First-principles data

DFT-LDA run on ordered HgSe0.5Te0.5 (#115) finished: atomic volume = 31.0 Å3/atom
DFT (PBEsol) run on Te (Pmma) finished: electronic DOS in a window of about ±0.2 eV centered on the Fermi energy = 0.538 states/eV per atom, ⟨v_F⟩ = 11.54 10⁵ m/s, energy relative to the P3221 phase = 22.53 meV/atom
DFT (PBE) run on Pb7S4Se3 (#166) finished: E_f = -0.56 eV atom⁻¹
DFT-LDA run on GaAlSb2 (R3m), +1% biaxial strain in the (0001) plane finished: lowest q = 0 optical phonon frequency ν_opt (minus sign if imaginary) = 46.96 cm^-1
PET-MAD-S 1.6 (machine-learned potential) run on ordered Ba0.5Sr0.5ZrO3 (#225), +0.8% biaxial strain in the (111) plane finished: atomic volume = 14.7 Å3/atom
PET-OMat-S (machine-learned potential) run on AgGeN (#186) finished: lowest q = 0 optical phonon frequency ν_opt (minus sign if imaginary) = -49.41 cm^-1
DFT (PBEsol) run on Hf2Ta2NbC5 (#166), -1% biaxial strain in the (0001) plane finished: lattice strain Δd/d_0 of the (0001) planes = 0.656 %
PBE+D3(BJ) run on rock-salt magnesium monoxide finished: computed band gap = 4.80 eV; vs observed: band gap 7.8 eV
DFT-LDA run on Rb3TaO8 (#121), -1.2% uniaxial strain along [100] finished: atomic volume = 15.2 Å3/atom; vs observed: unstrained Rb3TaO8 (I-42m): volume 16.76 Å³/atom (diffraction)
PET-OMat-S (machine-learned potential) run on Al4ZrC4 (#164) finished: atomic volume = 11.9 Å3/atom
Stillinger-Weber (force field) run on wurtzite mercury(II) sulfide (#186), -1.2% uniaxial strain along [11-20] (remark: without LO-TO splitting) finished: ω_max(Γ) = 351 cm^-1; vs observed: unstrained HgS (P3121): highest zone-centre phonon 342 cm⁻¹ (Raman and infrared spectroscopy)
SevenNet-l3i5+D3(BJ) (machine-learned potential) run on TiSiO4 (P2), -0.8% uniaxial strain along [010] finished: energy difference ΔE with respect to the unstrained lattice = 0.088 meV/atom, σ (uniaxial, tension positive) = -0.254 GPa
r2SCAN meta-GGA run on HfZrC2 (Fd-3m) (remark: doubtful: it includes the strain energy of another functional's geometry) finished: relative energy vs. R-3m ordering = -0.014 meV/atom
PET-MAD-S 1.6 (machine-learned potential) run on InBPSb (#25) finished: lowest q = 0 optical phonon frequency ν_opt (minus sign if imaginary) = 72.71 cm^-1
MACE-MPA-0 (machine-learned potential) run on ordered Sn0.5Si0.5O2 (#4), +1.5% uniaxial strain along [001], other dimensions held finished: energy difference ΔE with respect to the unstrained lattice = 0.574 meV/atom, σ (uniaxial, tension positive) = 0.672 GPa
DFT-LDA run on ZrMoN2 (#164) finished: electronic DOS in a window of about ±0.2 eV centered on the Fermi energy = 0.317 states/eV per atom, ⟨v_F⟩ = 3.612 10⁵ m/s
r2SCAN meta-GGA run on In2Ga3AlP6 (#8), at 9 GPa finished: computed band gap = 0.00 eV
DFT-LDA run on ordered SnS0.375Se0.375Te0.25 (#6) finished: atomic volume = 26.2 Å3/atom
r2SCAN meta-GGA run on Nb2Cr2CN (#99), -4.5% uniaxial strain along [100] finished: atomic volume = 11.0 Å3/atom
DFT (PBEsol) run on NaAsSe2 (#166) finished: Voigt–Reuss–Hill shear modulus = 27.64 GPa, Young's modulus (Voigt–Reuss–Hill average) = 68.91 GPa, elastic tensor component C11 = 96.70 GPa, elastic tensor component C12 = 23.94 GPa, elastic tensor component C13 = 26.37 GPa
r2SCAN meta-GGA run on TiTaC2 (#123) finished: elastic tensor component C13 = 138.9 GPa, elastic tensor component C33 = 635.9 GPa, elastic tensor component C44 = 202.7 GPa, Voigt-Reuss-Hill Poisson ratio ν_VRH = 0.208, polycrystalline longitudinal sound velocity = 7.800 km/s, transverse acoustic velocity v_T in polycrystalline form = 4.734 km/s
r2SCAN meta-GGA run on WTiGe2 (#25), -1.5% uniaxial strain along [001] finished: electronic DOS in a window of about ±0.2 eV centered on the Fermi energy = 0.391 states/eV per atom, ⟨v_F⟩ = 6.313 10⁵ m/s, energy difference ΔE with respect to the unstrained lattice = 1.971 meV/atom, σ (uniaxial, tension positive) = -2.575 GPa
CHGNet 0.3.0 (machine-learned potential) run on Cu3TeS3Cl (#160), -2.4% biaxial strain in the (10-10) plane finished: atomic volume = 20.3 Å3/atom; vs observed: unstrained Cu3TeS3Cl (R3m): volume 20.25 Å³/atom (diffraction)
DFT (PBEsol) run on MnFePd6 (#123), +0.75% biaxial strain in the (001) plane finished: atomic volume = 14.2 Å3/atom